Calculated properties

Crystal & Symmetry & System & observed & Method & Remark & Result \\
\hline
Ni-Cu-Sn compound NiCu$_{2}$Sn & Amm2 & - & - & SOGGA & - & calculated band gap 0.00 eV \\
CuCrO$_{2}$ (copper chromium oxide) & Cmcm & at 1.5 GPa & CuCrO2 (R-3m) at ambient pressure: band gap 3.2 eV & PBEsol+DMFT & - & calculated band gap 1.74 eV \\
TiTa$_{2}$V$_{3}$N$_{6}$ (titanium tantalum vanadium nitride) & P3m1 & - & - & optPBE-vdW & - & electronic DOS in a window of about ±0.4 eV centered on the Fermi energy 0.370 states/eV per atom \\
MgAl$_{2}$Si$_{2}$ (magnesium aluminum silicide) & P-3m1 & - & - & r2SCAN & - & formation enthalpy -0.02 eV atom⁻¹ \\
CuBi$_{2}$F$_{8}$ (copper bismuth fluoride) & C2/m & - & - & MGGAC & - & largest local spin magnetic moment μ$_{spin}$ 0.826 Bohr magnetons \\
AlGe (aluminum germanide) & Cm & - & - & PET-MAD-S 1.6 (machine-learned potential) & - & volume 20.7 A^3/atom \\
Ta-Ru compound TaRu$_{3}$ & Pm-3m & - & - & r2SCAN+SOC & - & formation enthalpy -0.20 eV atom⁻¹ \\
ordered In$_{2}$S$_{0.5}$Se$_{0.5}$ & C2/m & -1% biaxial strain in the (001) plane & - & r2SCAN & - & unit cell dimension a 12.97 Å; cell parameter along the b axis 4.042 Å; c lattice constant 7.127 Å; mass density 5.989 g/cm^3; nearest-neighbor distance averaged over all atoms 2.859 Å; minimum distance from Se to its nearest neighbors 2.920 Å \\
Li$_{6}$OTe$_{2}$ & P-3m1 & - & - & PBEsol & - & bulk modulus K 36 GPa \\
wurtzite MgTe & P63mc & - & - & PET-OMat-S+D3(BJ) (machine-learned potential) & - & orientation-averaged phonon thermal conductivity at 300 K 7.844 W/(m·K); κ$_{lat}$ ⊥ c at 300 K 7.285 W/(m·K); c-axis lattice thermal conductivity at 300 K 8.961 W/(m·K); directionally averaged lattice thermal conductivity at 300 K without isotope scattering 8.083 W/(m·K) \\
NiMo$_{3}$Se$_{8}$ (nickel molybdenum selenide) & R-3 & - & - & PBEsol+SOC & doubtful & net magnetization 0.32 Bohr magnetons per atom \\
MgTe2 & I4/mcm & - & MgTe2 (Pa-3): volume 28.89 Å³/atom (diffraction) & LDA & - & volume 25.9 A^3/atom \\
Zn$_{2}$HfTiN$_{4}$ (zinc hafnium titanium nitride) & P2/m & - & - & r2SCAN & - & formation enthalpy -0.99 eV atom⁻¹ \\
Zn$_{2}$Sn$_{2}$As$_{3}$Sb & C2 & - & - & HISS & - & calculated band gap 0.87 eV \\
ordered Ga$_{0.4}$Al$_{0.6}$As & R3m & at 4 GPa & - & PBEsol & without LO-TO splitting & ω$_{max}$(Γ) 398 cm-1 \\
rutile GeO$_{2}$ & P4$_{2}$/mnm & +2.4% uniaxial strain along [110], other dimensions held & unstrained GeO2 (rutile, P42/mnm): band gap 4.6 eV & revM11 & - & calculated minimum vertical band gap 9.374 eV \\
Pb$_{2}$H$_{2}$O$_{2}$ClBr & P3m1 & - & - & PBEsol & without LO-TO splitting & ω$_{max}$(Γ) 3578 cm-1 \\
polar orthorhombic ZrO$_{2}$ & - & - & volume 11.28 Å³/atom (diffraction) & rigid-ion Morse (force field) & - & volume 11.4 A^3/atom \\
ordered In$_{0.625}$Al$_{0.375}$N & Cm & - & - & PBEsol & - & volume 13.4 A^3/atom \\
In$_{2}$Al$_{3}$PAs$_{4}$ & I-4m2 & - & - & PET-MAD-S 1.6 (machine-learned potential) & without LO-TO splitting & ω$_{max}$(Γ) 421 cm-1 \\
orthorhombic LaScO$_{3}$ & - & +1.6% biaxial strain in the (001) plane, other dimensions held & - & r2SCAN & without LO-TO splitting & ω$_{max}$(Γ) 637 cm-1 \\
KRbMgZn$_{2}$Se$_{4}$ & Cm & - & - & r2SCAN-L & - & calculated band gap 2.25 eV \\
Hf-Co-Ag-Au compound Hf$_{2}$Co$_{4}$AgAu & I4/mmm & - & - & LDA+SOC & - & electronic DOS in a window of about ±0.4 eV centered on the Fermi energy 0.914 states/eV per atom; largest local spin magnetic moment μ$_{spin}$ 0.478 Bohr magnetons; maximum absolute site-resolved orbital moment m$_{orb}$ 0.034 Bohr magnetons \\
AuF$_{2}$ (gold fluoride) & Cmce & +2% uniaxial strain along [001] & - & LDA (VWN) & - & electronic DOS in a window of about ±0.2 eV centered on the Fermi energy 0.480 states/eV per atom \\